First-principles data

Calculations on In2AlGaSe6 in No. 1 (+0.75% uniaxial strain parallel to [001]) with r²SCAN yield an atomic volume of 27.6 A^3/atom. With PET-OMat-S+D3(BJ) (machine-learned potential), we obtain for Sn2S3Se in Pm an atomic volume of 23.5 A^3/atom. Calculations on V4Pt in No. 69 (at 12 GPa) with AM05 yield an atomic volume of 12.8 A^3/atom. With MACE-MPA-0 (machine-learned potential), we obtain for Zn2SSe in No. 160 an atomic volume of 22.0 A^3/atom. Experiment gives AuSO4 (Pbca) a volume of 14.71 Å³/atom (diffraction). Calculations on gold(II) sulfate in No. 82 with MACE-MPA-0 (machine-learned potential) yield an atomic volume of 14.8 A^3/atom. With PET-OMat-S (machine-learned potential), we obtain for MnFe5Co2 in No. 139 an atomic volume of 11.4 A^3/atom. With MS-B86bl, we obtain for Al4W5 in No. 164 an atomic volume of 15.3 A^3/atom. Experimentally, Fe3Si (Fm-3m) has a volume of 11.34 Å³/atom (diffraction). Calculations on Fe3Si in Fm-3m with revTPSS yield an atomic volume of 10.6 A^3/atom.